Task: estimate the RS-DDH result for trigonal SiC (space group #156).
Answer: computed band gap 2.77 eV
Experiment gives SiC (4H, P63mc) a band gap of 3.26 eV (indirect).

Q: What does M06-SX give for trigonal Ca3PbSn2O9 (space group #164)?
A: The computed band gap is 2.91 eV.

Q: What does TASK give for monoclinic ordered GaP0.5As0.5 (space group #8) (+1% isotropic strain within the (010) plane)?
A: The computed band gap is 1.99 eV.
In experiments on unstrained GaP0.5As0.5 (alloy, F-43m), the band gap is 2.0 eV (300 K).

Q: What does TM give for Ti4FeAu3 (space group P4/mmm) (+1.5% biaxial strain in the (110) plane)?
A: The computed band gap is 0.00 eV.

Task: estimate the PBEsol+SOC result for tetragonal Ce2MnRuSi2 (space group #115).
Answer: computed band gap 0.00 eV

Q: What does MS2 give for cubic Zr4Co5Ag3Sn4 (space group #215)?
A: The computed band gap is 0.00 eV.

Q: What does HSE give for hexagonal Hf4GaGeSi2 (space group #187)?
A: The computed band gap is 0.00 eV.

Task: estimate the SCAN0 result for cubic SrPbGe2O6 (space group #225) (under uniaxial strain of -1.5% in the [111] direction).
Answer: computed band gap 2.44 eV